Task: estimate the r2SCAN result for Nb3ZnN in Cmcm.
Answer: formation energy E_f of the most favorable swap defect between two different elements 3.20 eV

Task: estimate the r2SCAN result for antiperovskite Yb3SnO in Pm-3m.
Answer: K_0 70 GPa

Task: estimate the r2SCAN result for ZnRuO4 in Cmmm.
Answer: volume 11 Å³ per atom

Q: What does r2SCAN+rVV10 give for the (110) surface of Cu2HgSnTeSe3 in Cm?
A: The E_surf is 0.5 J/m^2.

Q: What does HSE06 give for β-Cd(OH)2?
A: The calculated VBM–CBM gap is 3.4 eV.
In the lab, Cd(OH)2 (P-3m1) shows a band gap of 4.45 eV (nanostructure, 40 nm, optical absorption).

Task: estimate the r2SCAN result for PbSnO4 in P2/c.
Answer: ρ 8.43 g/cm3, decomposition energy ΔE_d (compound minus competing phases) 15 meV per atom and cohesive energy (E_coh) 4.27 eV per atom

Q: What does r2SCAN give for Cu2InBS4(111) in I-42m (remark: may be polar)?
A: The E_surf is 0.6 J/m^2.

Q: What does r2SCAN give for the (001) surface of CuInSnS4 in Imma?
A: The E_surf is 0.5 J/m^2.

Task: estimate the r2SCAN result for a dilute Ag solute in Pt15AgSi8 in I-4m2.
Answer: solution energy E_sol of the solute 0.89 eV, E_sol(dopant) at the solubility limit 0.89 eV, impurity relaxation volume Ω_rel 3.0 Å3 and solute-vacancy binding energy 0.18 eV

Task: estimate the r2SCAN+rVV10 result for ordered Cd0.75Zn0.25Se in P-43m.
Answer: volume 27 Å³ per atom

Q: What does HSE06 give for kesterite Ag2ZnSnTe4?
A: The calculated smallest direct gap is 0.88 eV.

Q: What does r2SCAN give for MgCo2B2 in I4/mmm (no spin)?
A: The ρ is 5.65 g/cm3, the cohesive energy (E_coh) is 4.94 eV per atom and the total DOS at the Fermi energy is 0.212 per eV per atom.

Q: What does r2SCAN+rVV10 give for RbPrCdTe3 in Cmcm (remark: 4f moments left out)?
A: The net spin moment is 0.0 μB/atom.

Task: estimate the r2SCAN+rVV10 result for Hg2CdTe2Se(110) in Cmc2_1.
Answer: E_surf 0.3 J/m^2

Q: What does r2SCAN give for Rb2CdSiSe4 in I-42m?
A: The volume is 30 Å³ per atom.

Task: estimate the r2SCAN+rVV10 result for GeTe2(11-20) in P-3m1.
Answer: workfunction 5.1 eV